At the r²SCAN level, YAlN2 (R-3m) shows a theoretical widest gap near the Fermi level of 1.093 eV and a theoretical gap between filled and empty levels of 1.093 eV.
At the r2SCAN+rVV10 level, BiSb$_{3}$Se$_{3}$Te$_{3}$ (Pm, #6) shows a theoretical widest gap near the Fermi level of 0.293 eV and a theoretical gap between filled and empty levels of 0.293 eV.
At the r²SCAN level, Hg$_{2}$Zn$_{3}$S$_{2}$Se$_{3}$ (Cm, #8) shows a theoretical widest gap near the Fermi level of 0.228 eV and a theoretical gap between filled and empty levels of 0.228 eV.
At the HSE06@PBE level, a neutral Ga vacancy (site 2 of 2) in defect chalcopyrite zinc thiogallate (I$\bar{4}$, #82) (supercell size: 35 atoms) shows a theoretical widest gap near the Fermi level of 2.410 eV, a theoretical gap between filled and empty levels of 0.477 eV, a net spin moment of the cell of 2.998 μB and a largest spin moment on one atom of 0.309 μB.
According to GGA-PBEsol, beta-GaAlO$_{3}$ has a theoretical widest gap near the Fermi level of 3.331 eV and a theoretical gap between filled and empty levels of 3.331 eV. In experiments on GaAlO3 (alloy, R-3c), the band gap is 6.45 eV (film, XPS energy-loss onset).
At the HSE06@PBE level, InGa2Al3P6 (P31m) shows a theoretical widest gap near the Fermi level of 2.456 eV and a theoretical gap between filled and empty levels of 2.456 eV.
According to PBE0, half-Heusler yttrium platinum bismuthide (remark: doubtful: the k-mesh, or the interpolation on it, may be too coarse) has a theoretical widest gap near the Fermi level of 0.612 eV and a theoretical gap between filled and empty levels of 0.612 eV.
According to HSE06@PBE, ordered AlP$_{0.2}$As$_{0.8}$ (Cm, #8) has a theoretical widest gap near the Fermi level of 2.086 eV and a theoretical gap between filled and empty levels of 2.086 eV.
According to PBE0@PBE, tantalum pentoxide (Ta$_{2}$O$_{5}$) (Cmmm, #65) has a theoretical widest gap near the Fermi level of 4.675 eV and a theoretical gap between filled and empty levels of 4.675 eV. As measured, Ta2O5 (phase not stated) has a band gap of 3.9 eV.
According to rev-vdW-DF2, zinc aluminate spinel (Fd$\bar{3}$m, #227) has a theoretical widest gap near the Fermi level of 4.064 eV and a theoretical gap between filled and empty levels of 4.064 eV.
According to GGA-PBE, YSc$_{3}$InN$_{5}$ (Cm, #8) has a theoretical widest gap near the Fermi level of 0.740 eV and a theoretical gap between filled and empty levels of 0.740 eV.
According to PBE0@PBE, a neutral Pb vacancy (site 1 of 4) in SnPb$_{4}$S$_{3}$Te$_{2}$ (Cm, #8) (supercell size: 30 atoms) (remark: doubtful) has a theoretical widest gap near the Fermi level of 0.926 eV.
According to HSE06, Hf$_{2}$SnSiO$_{8}$ (I$\bar{4}$m2, #119) has a theoretical widest gap near the Fermi level of 5.313 eV and a theoretical gap between filled and empty levels of 5.313 eV.
At the PBE+D4 level, a neutral O interstitial in orthorhombic SiSe2 (Ibam) (36-atom cell) shows a theoretical widest gap near the Fermi level of 1.484 eV and a theoretical gap between filled and empty levels of 1.484 eV. Experiment gives undoped SiSe2 (phase not stated) a band gap of 2.4 eV.
At the PBE0@PBE level, ordered Ge$_{0.25}$Si$_{0.75}$O$_{2}$ (C2, #5) shows a theoretical widest gap near the Fermi level of 7.515 eV and a theoretical gap between filled and empty levels of 7.515 eV.
At the HSE06@PBE level, Ga at the B position in zinc-blende boron antimonide (1 out of 27) shows a theoretical widest gap near the Fermi level of 1.146 eV and a theoretical gap between filled and empty levels of 1.146 eV.